Simulation summary

- ordered In₀.₅Ga₀.₅N [P3m1, #156]: GGA-PBEsol calculated E_gap 0.17 eV; vs experiment: In0.5Ga0.5N (alloy, wurtzite, P63mc): band gap = 1.75 eV (film, 295 K, optical absorption)
- zinc-blende AlP [F-43m], +1.6% biaxial strain in the (111) plane: GGA-PBE calculated E_gap 1.54 eV; vs experiment: unstrained AlP (F-43m): band gap = 2.5 eV (4 K, excitonic edge of the indirect gap)
- CuInSe₂, nanosheet: HSEsol calculated E_gap 2.05 eV
- ordered MoS₀.₅Se₁.₅ [P3m1, #156]: GGA-PBEsol calculated E_gap 0.62 eV
- SbAlSe₂Te [R3m, #160], on the lattice of SbScSe2Te: HSE calculated E_gap 0.66 eV
- TaNbV4 [F-43m]: LDA (VWN) calculated E_gap 0.00 eV
- rhombohedral KNbO₃ [R3m, #160]: GGA-PBE calculated E_gap 2.47 eV
- Zn2PBr [P-6m2]: revTPSS calculated E_gap 0.00 eV
- ordered ZnS₀.₈₇₅Se₀.₁₂₅ [P3m1, #156]: GGA-PBE calculated E_gap 1.68 eV
- ordered GaSb₀.₂₅As₀.₇₅ [P-43m, #215], on the lattice of In4SbAs3: r2SCANh (remark: doubtful: the run may have ended in a false, metastable or unconverged electronic or spin state) calculated E_gap 0.21 eV; vs experiment: GaSb0.25As0.75 (alloy, F-43m): band gap = 1.08 eV (film, 300 K, photoemission)
- ordered AlP₀.₅As₀.₅ [R3m, #160], +3.6% shear strain between [0001] and [1-100]: GGA-PBE calculated E_gap 1.25 eV
- Sn₇ZnO₈ [Pmm2, #25], -1.5% biaxial strain in the (001) plane, other dimensions held: HSE06@PBE calculated E_gap 0.99 eV
- SnPtS₄ [C2/m, #12]: r²SCAN calculated E_gap 0.77 eV
- MnFe₃Pd₂Pt₂ [P4mm, #99], on the lattice of MnFe3Pd2Ni2: GGA-PBE calculated E_gap 0.00 eV
- CoAu₂Ag [C2/m, #12], +1.6% uniaxial strain along [100]: revPBE calculated E_gap 0.00 eV
- AsI₃ [R-3, #148]: PBEsol+D3(BJ) calculated E_gap 2.09 eV; vs experiment: band gap = 2.08 eV (293 K, indirect, optical absorption)
- GaBN₂ [Pmm2, #25]: r2SCAN+rVV10 calculated E_gap 2.64 eV
- Ni3Si [Fm-3m]: GGA-PBE calculated E_gap 0.00 eV; vs experiment: Ni3Si (Pm-3m): band gap = 0 eV (metallic, no gap)
- SnSi₅C₆ [P3m1, #156]: GFN1-xTB (tight binding) calculated E_gap 1.84 eV
- Sc₃YGa₂N₆ [Cm, #8]: GGA-PBE calculated E_gap 2.01 eV
- CaZrPt₂Pb [Cmmm, #65], at 2 GPa: GGA-PBE calculated E_gap 0.00 eV
- CsRbZrCl₆ [F-43m, #216]: WC calculated E_gap 3.62 eV
- Ba₂RuNbO₆ [P4/mmm, #123]: MS2 calculated E_gap 0.00 eV
- TiSi [Cmmm], +2.4% biaxial strain in the (100) plane: WC calculated E_gap 0.00 eV; vs experiment: unstrained TiSi (Pnma): band gap = 0 eV (metallic, no gap)